Calculated properties

MoN (P63/mmc)
functional: DFT-r2SCAN
V/N: 10 A^3/atom
measured: MoN (P63mc): volume 10.01 Å³/atom (diffraction)

WTeSe/PtSe2 bilayer
functional: r2SCAN+rVV10 with HSE06 band edges
conduction band offset ΔEc (positive if lower in PtSe2): 0.165 eV

La(111)/rock salt-type CaO(001) interface
functional: r2SCAN+rVV10
remark: this method failed a lab check: a work of adhesion's change between two substrates
interfacial work of separation: 0.870 J/m^2
adhesion work (no more than twice the surface energy of the metal): 0.875 J/m^2
contact angle (CA): 88.5 °

TiN(001)/anti-rutile-type Ti2N(110) interface
functional: r2SCAN+rVV10
interfacial work of separation: 2.14 J/m^2
adhesion work (no more than twice the surface energy of the metal): 2.14 J/m^2
contact angle (CA): 78.5 °
film–substrate separation: 2.01 Å

Nb2CS2 contact to monolayer PtTe2
functional: r2SCAN+rVV10 with HSE06 band edges
remark: this method failed a lab check: a barrier's change between two contacts, against spectra
n-type Schottky barrier: 1.01 eV
p-type Schottky barrier: -0.360 eV

K0.5Na0.5NbO3/SrTiO3 on SrTiO3(001)
functional: a dielectric-dependent hybrid + SOC
valence band offset ΔEv (positive if lower in SrTiO3): -0.292 eV
calculated bandgap of K0.5Na0.5NbO3: 3.11 eV
calculated bandgap of SrTiO3: 3.45 eV

hexagonal CrSi2(10-10)/orthorhombic Na2PtO2(001) interface
functional: r2SCAN+rVV10
shortest nearest-neighbor distance across the interface: 1.83 Å

cubic CsPbBr3(100)/cubic MgO(100) stack
functional: r2SCAN+rVV10 with HSE06 band edges
valence band offset ΔEv (positive if lower in MgO): 1.18 eV
conduction band offset ΔEc (positive if lower in MgO): -4.49 eV

WSSe/MgPSe3 bilayer
functional: HSE06 with r2SCAN's spin-orbit shift
calculated bandgap of MgPSe3: 3.04 eV
calculated bandgap of WSSe: 1.90 eV

Fm-3m MgSe(100) on R-3m CdCN2(01-12), fit 2
functional: r2SCAN+rVV10
interfacial work of separation: 0.612 J/m^2
shortest nearest-neighbor distance across the interface: 2.12 Å
interfacial dipole: 0.580 eV

tetragonal Ti5Se4(100)/cubic BaS(100) interface
functional: r2SCAN+rVV10
shortest nearest-neighbor distance across the interface: 2.49 Å
interfacial dipole: 1.14 eV

cubic TiC(100) on top of cubic ScAuSn(100)
functional: r2SCAN+rVV10 with HSE06 band edges
remark: this method failed a lab check: a barrier's change between two metals on one substrate
n-type Schottky barrier: 0.361 eV
p-type Schottky barrier: -0.205 eV

cubic BP(110)/rhombohedral B6As(10-11) interface
functional: r2SCAN+rVV10
shortest nearest-neighbor distance across the interface: 1.81 Å
interfacial dipole: -0.0300 eV

cubic RuS2(100)/cubic BaSnO3(100) stack
functional: r2SCAN+rVV10 with HSE06 band edges
valence band offset ΔEv (positive if lower in BaSnO3): 0.197 eV
conduction band offset ΔEc (positive if lower in BaSnO3): -0.639 eV

rhombohedral Bi4Se3(0001)/hexagonal Zr(0001) interface
functional: r2SCAN+rVV10
interfacial work of separation: 2.90 J/m^2
shortest nearest-neighbor distance across the interface: 2.68 Å
work function difference (Bi4Se3 minus Zr): 0.640 eV

Cmcm NiB(010) on P42/mnm MnO2(100)
functional: r2SCAN+rVV10
remark: this method failed a lab check: work of separation
interfacial work of separation: 1.62 J/m^2